DFT-LDA predicts that thallium tin telluride (Tl2SnTe2) (space group No. 8) has a net magnetic moment μ of 0.00 μ_B/atom.

r²SCAN predicts that intermetallic ScPd2Cd (space group No. 225) has a net magnetic moment μ of 0.00 μ_B/atom.

r2SCAN+D4 predicts that CI6Cl3 (space group No. 8) has a theoretical band gap E_g of 1.12 eV.

r²SCAN gives intermetallic Nb3Co5Ga (space group No. 193) a site magnetic moment (max.) of 1.89 Bohr magnetons, a magnetization of 0.84 T, a magnitude of the spin polarisation of the Fermi-level density of states of 27 % and an energetic preference for ferromagnetism over the lowest-lying alternative ordering of -6 meV per magnetic atom.

r2SCAN+U predicts that Rb2Mn4O3F9 (space group No. 146) has a formation energy per atom of -2.63 eV/atom.

r²SCAN gives intermetallic ZrCo2 (space group No. 166) a volume per atom of 14.0 Å3/atom. When ZrCo2 (Fd-3m) is measured, the volume is 13.89 Å³/atom (diffraction).

GGA-PBE gives Gd2SnS5 (space group Pbam) a site magnetic moment (max.) of 6.89 Bohr magnetons, a magnetization of 0.00 T and an energetic preference for ferromagnetism over the lowest-lying alternative ordering of -4 meV per magnetic atom.

anisotropic Eliashberg theory in PBEsol predicts that intermetallic PaAl3 (space group No. 221) has a superconducting transition temperature from anisotropic Eliashberg theory of 0.0 K.